Computed values

NbNO (I41md) by PBE → theoretical smallest direct gap 1.501 eV; vs observed: NbNO (P21/c): optical gap 2.1 eV (at an unstated temperature, on a film)